Calculated properties

rhombohedral B$_2$CSe [R3m], ultrathin sheet, 3L; LDA; calculated smallest direct gap: 2.882 eV
rhombohedral Bi$_2$GeTe$_4$ [R-3m]; rev-vdW-DF2; lattice constant a: 4.359 Å; lattice constant c: 41.44 Å; density: 7.313 g/cm³; mean distance to the nearest neighbour: 3.047 Å; mean spacing of the layers: 13.81 Å; vs experiment: a = 4.28, c = 39.2 Å (diffraction), density = 7.54 g/cm³ (hexagonal)
orthorhombic plumbous chloride, Va$_\text{Pb}^{0}$, 24-atom host supercell; r²SCAN+rVV10; calculated widest gap near the Fermi level: 2.513 eV; calculated gap between filled and empty levels: 2.513 eV; vs experiment: undoped PbCl2 (orthorhombic, Pnma): band gap = 4.86 eV (5 K, from n=1 and n=2 excitons, assumed hydrogenic, exciton series)
monoclinic ordered Sc$_{0.5}$In$_{0.5}$N(010) [C2/m], 6.5 Å thin film; GGA-PBEsol; electron affinity: 3.82 eV